According to QSGW with the vertex, InSbO4 (P21/c) has a band gap by QSGW with the vertex of 4.09 eV and a least direct gap by QSGW with the vertex of 4.09 eV.
At the QSGW with the vertex level, AgHg2GaSe4 (I-42m) shows a band gap by QSGW with the vertex of 0.76 eV and a least direct gap by QSGW with the vertex of 0.76 eV.
At the QSGW with the vertex level, tetragonal BeGeP2 (I-42d) shows a band gap by QSGW with the vertex of 1.87 eV and a least direct gap by QSGW with the vertex of 2.14 eV.
At the QSGW with the vertex level, tetragonal MgCd2ZnTe4 (I-4) shows a band gap by QSGW with the vertex of 2.53 eV and a least direct gap by QSGW with the vertex of 2.53 eV.
According to QSGW with the vertex, rock-salt SrO (Fm-3m) has a band gap by QSGW with the vertex of 6.54 eV and a least direct gap by QSGW with the vertex of 6.62 eV. In the lab, it shows a band gap of 5.8 eV and a smallest direct gap of 5.79 eV (NaCl structure, 2 K, at X).
At the QSGW with the vertex level, monoclinic CaWN3 (C2/m) shows a band gap by QSGW with the vertex of 1.74 eV and a least direct gap by QSGW with the vertex of 1.74 eV.
At the QSGW with the vertex level, orthorhombic GaAl4Sb5 (Imm2) shows a band gap by QSGW with the vertex of 1.83 eV and a least direct gap by QSGW with the vertex of 2.03 eV. In the lab, Al0.8Ga0.2Sb (alloy, F-43m) shows a band gap of 1.49 eV (300 K, cast ingot, p-type 8.6e17 to 2.8e18 cm-3, optical).
According to QSGW with the vertex, tetragonal PbZrO4 (I4_1/a) has a band gap by QSGW with the vertex of 4.02 eV and a least direct gap by QSGW with the vertex of 4.02 eV.
According to QSGW with the vertex, MgScO(BO3) (Pnma) has a band gap by QSGW with the vertex of 8.74 eV and a least direct gap by QSGW with the vertex of 8.74 eV.
At the QSGW with the vertex level, trigonal BaBi2O6 (P-31m) shows a band gap by QSGW with the vertex of 3.92 eV and a least direct gap by QSGW with the vertex of 3.95 eV. Experimentally, it has a band gap of 1.93 eV (PbSb2O6 type).
According to QSGW with the vertex, zircon ScVO4 has a band gap by QSGW with the vertex of 5.16 eV and a least direct gap by QSGW with the vertex of 5.16 eV. Experimentally, it has an optical gap of 3.49 eV (77 K, lowest band of the luminescence excitation spectrum).
According to QSGW with the vertex, monoclinic Ba2ZnO3 (C2/c) has a band gap by QSGW with the vertex of 5.97 eV and a least direct gap by QSGW with the vertex of 5.97 eV.
According to QSGW with the vertex, tetragonal Ga4GeSb2Se (I-42m) has a band gap by QSGW with the vertex of 0.85 eV and a least direct gap by QSGW with the vertex of 0.85 eV.
At the QSGW with the vertex level, scheelite SrWO4 shows a band gap by QSGW with the vertex of 7.77 eV and a least direct gap by QSGW with the vertex of 7.77 eV.